Calculated properties

Experiment gives NdCo9Si4 (I4/mcm) a saturation moment per atom of 0.251 μB (2 K, magnetisation at 6 T). Within DFT (r2SCAN), NdCo₉Si₄ (I4/mcm) (remark: 4f moments left out) is found to have a magnetization M of 0.72 μB per atom.
Ti(SeO₃)₂ (P3̄) (spin polarisation off) was studied in DFT (r2SCAN), where its density ρ equals 3.76 g/cc and its crystal binding energy relative to isolated atoms equals 4.55 eV atom⁻¹.
A (202̄1)-oriented surface of TiP-type hafnium monophosphide was studied in DFT (r2SCAN), where its surface energy γ equals 1.57 J m⁻².
Ag₁₆Ta₁₅MoO₄₈ (P1) was studied in DFT (r2SCAN), where its largest local moment equals 0.43 Bohr magnetons, its μ0M equals 0.00 T and its energy change from FM to the most stable non-FM ordering equals -5 meV per magnetic atom.
Ca₃Rh₂Bi₃ (Cmcm) was studied in DFT (r2SCAN), where its surface energy of the most stable facet and termination equals 0.45 J m⁻² and its Φ (lowest-energy face, lowest-energy termination) equals 3.69 eV.
La₄Bi₂O (P4/nmm) was studied in r2SCAN+rVV10 (remark: the magnetic order is undecided), where its magnetization M equals 0.21 μB per atom.
Within r2SCAN+rVV10, SiTeS (P2₁/c) is found to have a single-particle level of the hole polaron measured from the VBM of 0.71 eV and a self-trapped hole (STH) binding energy of 0.202 eV.
Within r2SCAN, with the LDA for the positron, pentavanadium trisilicide (I4/mcm) is found to have a defect-free positron lifetime τ_bulk of 114 ps.
Within hybrid DFT (HSE06), spinel MgGa2O4 (Fd-3m) is found to have a HSE06 Fermi surface complexity factor for electrons of 1, an effective mass m* of electrons along the axis of smallest mass from the HSE06 hybrid functional of 0.31 m0, a largest principal electron effective mass (HSE06) of 0.31 m0, a minimum vertical separation between the two lowest conduction bands near the CBM (HSE06) of 2.88 eV, an assured electron complexity factor (HSE06) of 1 and an assured DOS mass md* for electrons from HSE06 of 0.31 m0.
CaSiP₂ (P4₁2₁2) was studied in HSEsol, where its mean atomic volume equals 20.7 Å³ per atom.
Li₂NiSnO₄ (I4̄m2) was studied in DFT (r2SCAN), where its largest local moment equals 1.60 Bohr magnetons, its μ0M equals 0.00 T and its energy change from FM to the most stable non-FM ordering equals -110 meV per magnetic atom.
Within DFT (r2SCAN), Zr₂CoCuSn₂ (P3m1) is found to have an equilibrium crystal shape (ECS) elongation of 1, a flatness of the Wulff construction of 1.125, a dominant facet family's share of the equilibrium crystal shape (ECS) area of 32 %, a surface energy weighted by Wulff facet area fractions of 1.66 J m⁻², a nanoparticle formation energy (size 5 nm) of -0.221 eV atom⁻¹ and an equilibrium morphology sphericity of 0.95.
Within r2SCAN, against HSE06's band edges, a substitutional vanadium impurity at the chromium site in Ba₂CrO₅ (C2/m) is found to have an acceptor CTL w.r.t. VBM of 0.72 eV and a depth of the defect's deepest level from the nearer band edge of 0.72 eV.
CaRh6GeAs3 (P-6m2) was studied in DFT (r2SCAN), where its heat of formation equals -0.73 eV atom⁻¹.
A substitutional calcium impurity at the gallium site (Ca_Ga) in Sc₃Ga₅O₁₂ (Ia3̄d) was studied in the study of a defect (r2SCAN, against HSE06's band edges, with one trapped carrier's self-interaction removed), where its ΔEf of the defect at midgap under optimal growth conditions for its formation equals 1.37 eV.
In₂SbTe (P4/mmm) was studied in r2SCAN+rVV10 (remark: 78% if the elements aren't told apart), where its dominant facet family's share of the equilibrium crystal shape (ECS) area equals 53 %.
Within DFT (r2SCAN), SrSi7As10 (P1) is found to have a density ρ of 4.14 g/cc, a ΔE vs. competing phases of 34 meV atom⁻¹ and a crystal binding energy relative to isolated atoms of 3.73 eV atom⁻¹.
Gd₂SiI₂ (P3̄m1) was studied in DFT (r2SCAN), where its bulk modulus B equals 18 GPa.
Within DFT (r2SCAN), Ta₂VB₄ (Immm) is found to have a mean atomic volume of 9.8 Å³ per atom.
Ba₄Pd₃Cu (Pmm2) was studied in DFT (r2SCAN), where its bulk modulus B equals 29 GPa.
Ag2ZnSiS4 (I-4) was studied in an optimally tuned hybrid (PBE-based), where its tuned fraction of short-range exact exchange equals 29.3 % and its Wannier spread Ω of the orbital used for tuning equals 2.03 Å².
Measurements on MnAl (phase not stated) find a formation enthalpy of -43.4 kJ/mol. tau-MnAl (P4/mmm) was studied in DFT (r2SCAN), where its heat of formation equals -0.32 eV atom⁻¹.
In the lab, BeO (P63mc) shows a density of 3 g/cm³ (fiber) and a cohesive energy of 6.12 eV per atom (heats of formation). Within r2SCAN+rVV10, wurtzite BeO (P63mc) is found to have a density ρ of 3.03 g/cc, a ΔE vs. competing phases of -2986 meV atom⁻¹ and a crystal binding energy relative to isolated atoms of 6.37 eV atom⁻¹.
K₃TaSe₄ (I4̄3m) was studied in r2SCAN+rVV10, where its mean atomic volume equals 31.4 Å³ per atom.
CaIn₃ (P6₃/mmc) was studied in r2SCAN+rVV10, where its shear modulus equals 9 GPa and its modulus of elasticity equals 25 GPa.
ZnAlON (Pmc2₁) was studied in G0W0 from r2SCAN, where its bandgap calculated with G0W0 equals 4.08 eV.
Within r2SCAN+U+rVV10, scheelite-type europium(II) molybdate is found to have a largest local moment of 6.45 Bohr magnetons, a μ0M of 1.01 T, an absolute spin polarisation at the Fermi level of 100 % and an energy change from FM to the most stable non-FM ordering of 11 meV per magnetic atom.
Interstitial hydrogen (Hᵢ) in Sn₂OF₅ (C2/m) was studied in r2SCAN, against HSE06's band edges, where its donor ionization energy ΔED from the conduction band edge equals 0.92 eV, its depth of the defect's deepest level from the nearer band edge equals 0.92 eV and its H⁺ interstitial formation energy at the valence band edge equals -1.13 eV.
Within hybrid DFT (HSE06), MgZnSi₂P₄ (I4̄) is found to have a mean atomic volume of 20.0 Å³ per atom.
MoSBr (F4̄3m) was studied in hybrid DFT (HSE06), where its calculated smallest valence-to-conduction band separation at the same k-point equals 1.84 eV.
Zr2ON2 (C2/m) was studied in hybrid DFT (HSE06), where its calculated bandgap energy equals 2.90 eV.
A (101̄2)-oriented surface of SrY₂Se₃ (P3̄m1) was studied in DFT (r2SCAN), where its NH₃ adsorption energy ΔE_ads in the molecular state from r2SCAN equals -0.91 eV.